As measured, HfO2 (Fm-3m) has a volume of 11.15 Å³/atom (diffraction). At the r²SCAN+SOC level, c-hafnium(IV) oxide shows a volume of 10.6 Å³/atom.
At the DFT (PBE) level, ScSr2TaO6 (Pmm2) (+1% uniaxial strain along [100]) shows a volume of 13.7 Å³/atom.
At the DFT (PBEsol) level, an isolated sheet of molybdic anhydride (+1.5% biaxial strain in its plane) (remark: doubtful: the result may have an error that comes from the set-up or the analysis) shows an electron effective mass of 0.77 m_e.
Measurements on SiC (alpha, wurtzite, P63mc) find an electron mass of 0.6 m_e (300 K). According to rSCAN, 21R-carborundum has an electron effective mass of 0.50 m_e.
At the PBE+D3(BJ) level, MoZrSe2Te2 (Pm) (on the lattice of TiMoSe2Te2) shows a mean distance to the nearest neighbour of 2.638 Å and a mean distance from the Zr site to its 6 nearest neighbours of 2.752 Å.
Experiment gives unstrained AgTaO3 (R3c) a volume of 12.10 Å³/atom (diffraction). At the DFT-LDA level, silver tantalate (R-3c) (+0.75% uniaxial strain along [0001]) shows a volume of 11.7 Å³/atom.
Experiment gives unstrained Nd2CuO4 (tetragonal T' structure, I4/mmm) a = 3.944, c = 12.169 Å (single crystal, neutron diffraction). Experiment gives unstrained Nd2CuO4 (tetragonal, I4/mmm) a density of 7.3 g/cm³. At the DFT (PBE) level, T′-neodymium copper oxide (-1% biaxial strain in the (001) plane) shows a lattice constant a of 3.911 Å, a lattice constant c of 12.04 Å, a density of 7.501 g/cm³, a mean distance to the nearest neighbour of 2.162 Å, a shortest distance from Cu to its first shell of neighbours of 1.955 Å and a longest distance from Cu to its first shell of neighbours of 1.955 Å.
At the AM05 level, PbGe (F-43m) shows a density of states within about 0.2 eV of the Fermi level of 0.191 states/eV per atom and a mean Fermi velocity of 7.921 10⁵ m/s.
As measured, CaSO4 (Cmcm) has a volume of 12.73 Å³/atom (diffraction). According to DFT (r2SCAN), anhydrite (anhydrous calcium sulfate) (Cmcm) has a volume of 12.7 Å³/atom.
According to DFT (PBE), HgSr (Pm-3m) has a density of states within about 0.2 eV of the Fermi level of 0.578 states/eV per atom, a mean Fermi velocity of 6.458 10⁵ m/s, a Drude plasma energy (mean over directions) of 5.108 eV and a resistivity times mean free path, ρλ (mean over directions) of 15.77 10⁻¹⁶ Ω m².
At the PET-OMat-S (machine-learned potential) level, MgZn2O3 (C2/m) (+1.6% uniaxial strain along [100]) shows an energy relative to the unstrained cell of 1.466 meV/atom and a uniaxial stress, positive in tension of 2.941 GPa.
At the DFT (PBEsol) level, In2Zn2CdO6 (R3m) shows a lattice constant a of 3.453 Å, a lattice constant c of 43.08 Å, a density of 6.370 g/cm³, a mean distance to the nearest neighbour of 2.043 Å, a shortest distance from In to its first shell of neighbours of 1.995 Å and a longest distance from In to its first shell of neighbours of 2.244 Å.
According to PET-OMat-S (machine-learned potential), La2NAs (P3m1) has a formation energy of -1.07 eV/atom.
At the PET-OMat-S (machine-learned potential) level, NiCu (Cmmm) shows a volume of 11.2 Å³/atom.
At the DFT (PBE) level, an isolated sheet of Bi2BrICl4 (+1.5% biaxial strain in its plane) shows a hole mass (harmonic mean over directions) of 3.126 m_e.
According to DFT (PBE), Fe4Pt (R-3m) has a volume of 12.8 Å³/atom.